DFT results

Crystal  Symmetry  Case  Theory  Remark  Result  lab value
Li3As  P63/mmc  -  PBE  -  density 2.468 g/cm³; mean distance to the nearest neighbour 2.551 Å; lattice constant a 4.368 Å; lattice constant c 7.797 Å; mean distance from the As site to its 11 nearest neighbours 2.707 Å  density = 2.42 g/cm³ (hexagonal, calculated from crystal structure), a = 4.396, c = 7.826 Å (hexagonal)
Pd2AuIn  Fm-3m  -  r2SCAN  -  density of states within about 0.2 eV of the Fermi level 0.363 states/eV per atom; mean Fermi velocity 9.504 10⁵ m/s  -
tetragonal lanthanum gadolinium copper oxide (LaGdCuO4)  I4mm  biaxially strained by +0.75% in the (001) plane  PBE  -  volume 14.0 Å³/atom  -
HfNb3O8  Immm  +2.4% biaxial strain in the (010) plane  r2SCAN  -  longest distance from O to its first shell of neighbours 2.205 Å; strain normal to the (010) plane -1.212 %  -
orthorhombic mercury copper phosphide (Hg2CuP)  Cmcm  -  PBEsol+D3(BJ)  -  calculated band gap 0.00 eV  -
cubic intermetallic CuTi  Pm-3m  in the unit cell of CuZr  PBE  -  mean Fermi velocity 2.907 10⁵ m/s; largest spin moment on one atom 0.700 μB  -
orthorhombic intermetallic TaMo  Cmmm  -  MACE-MPA-0 (machine-learned potential)  -  energy of formation -0.10 eV/atom  -
Sn3Si5  Cmm2  -1% uniaxial strain along [100]  PBEsol  -  lattice constant a 8.104 Å; lattice constant b 8.283 Å; lattice constant c 5.898 Å; density 4.166 g/cm³; mean distance to the nearest neighbour 2.467 Å; shortest distance from Si to its first shell of neighbours 2.404 Å  -
ZrS2  -  sheet  r2SCAN  without LO-TO splitting  top optical phonon 350 cm-1  -
trigonal Al2PSb  P3m1  -1.5% [11-20] uniaxial strain  PET-OMAD-S+D3(BJ) (machine-learned potential)  without LO-TO splitting  top optical phonon 417 cm-1  -
hexagonal tantalum lead sulfide (TaPbS2)  P6_3/mmc  -  PBEsol  -  lowest optical phonon at the zone centre (negative if imaginary) 13.48 cm⁻¹  -
trigonal Cd4S3Se  P3m1  -  RPBE  -  calculated band gap 0.81 eV  -
Cs2RuCl6  Fm-3m  -  PBEsol  -  shear modulus (Hill average) 6.48 GPa; Young's modulus (Hill average) 16.61 GPa; elastic constant C11 19.20 GPa; elastic constant C12 9.37 GPa; elastic constant C44 7.80 GPa; largest spin moment on one atom 1.376 μB  -
cubic zinc oxide (Zn3O4)  Fd-3m  +2.4% (111) biaxial strain, out-of-plane dimension fixed  RPBE  -  energy relative to the unstrained cell 11.21 meV/atom; mean in-plane stress, positive in tension 5.989 GPa  -
HfZrSi2O8  I-4  -  MACE-MPA-0 (machine-learned potential)  -  volume 10.1 Å³/atom  -
hexagonal CsMgCl3  P63/mmc  -2.4% biaxial strain in the (0001) plane  SevenNet-l3i5 (machine-learned potential)  -  volume 28.7 Å³/atom  -
monoclinic NiCdSeTe  Cm  -  PBE  -  density of states within about 0.4 eV of the Fermi level 0.709 states/eV per atom  -
trigonal lanthanum lutetium oxide (LaLuO3)  P3m1  -  LDA  -  calculated band gap 3.95 eV  LaLuO3 (perovskite, Pnma): optical gap = 5.6 eV
HfZr3S8  P-4m2  -  SevenNet-0 (machine-learned potential)  -  energy of formation -1.39 eV/atom  -
orthorhombic Zr4CN3  Cmmm  -2% [001] uniaxial strain  PBE  -  volume 12.3 Å³/atom  -
orthorhombic BC2N  Pmm2  +3% [010] uniaxial strain  HSE06@PBE  -  calculated band gap 2.70 eV  unstrained BC2N (phase not stated): band gap = 2.0 eV
cubic Sb  Fm-3m  -  LDA  -  density of states within about 0.2 eV of the Fermi level 0.681 states/eV per atom; mean Fermi velocity 14.12 10⁵ m/s  -
monoclinic iron cobalt boride (Fe3CoB4)  Pm  -  r2SCAN  -  shortest distance from Fe to its first shell of neighbours 2.101 Å; longest distance from Fe to its first shell of neighbours 2.196 Å  -
Sc2MgS4 thiospinel  -  -  PBEsol  -  volume 21.2 Å³/atom  volume = 21.43 Å³/atom (diffraction)
trigonal lanthanum indium nitride (LaIn2N3)  P-3m1  -  PBE  -  volume 14.8 Å³/atom  -
rock-salt InN  -  biaxially strained by +2.4% in the (001) plane  RPBE  -  volume 13.9 Å³/atom  unstrained InN (P63mc): volume = 15.39 Å³/atom (diffraction)
Ba2LaNbO6  C2/m  +0.75% biaxial strain in the (010) plane  r2SCAN  -  volume 16.3 Å³/atom  unstrained Ba2LaNbO6 (C2/m): volume = 16.10 Å³/atom (diffraction)
orthorhombic potassium scandium lead oxide (KScPb2O6)  Amm2  -  PBEsol  doubtful  density of states within about 0.2 eV of the Fermi level 0.064 states/eV per atom  -
rock-salt PbSe  Fm-3m  -  PBEsol  -  longitudinal speed of sound in a polycrystal 3.361 km/s; transverse speed of sound in a polycrystal 1.906 km/s; elastic Debye temperature 207.1 K  longitudinal speed of sound = 3200 m/s (300 K, ultrasonic pulse-echo), transverse speed of sound = 1750 m/s (300 K, ultrasonic pulse-echo), Debye temperature = 138 K (cubic, single crystal)
tetragonal intermetallic ZnZr2  I4/mmm  -  PW91  -  density of states within about 0.2 eV of the Fermi level 1.060 states/eV per atom; mean Fermi velocity 2.906 10⁵ m/s  -
MnGa4  Im-3m  +2.4% biaxial strain in the (001) plane  PBE  -  net moment 0.00 μB/atom  -
orthorhombic tantalum niobium nitride (TaNbN2)  Pmm2  -  PBEsol  -  lattice constant a 2.863 Å; lattice constant b 2.930 Å; lattice constant c 5.072 Å; density 11.78 g/cm³; mean distance to the nearest neighbour 2.207 Å  -